DFT results

Experiment gives Sr2Ta2O7 (Cmcm) a band gap of 4.6 eV. DFT-HSE06 predicts that Sr2Ta2O7 (C2/m) has a theoretical smallest direct gap of 6.365 eV.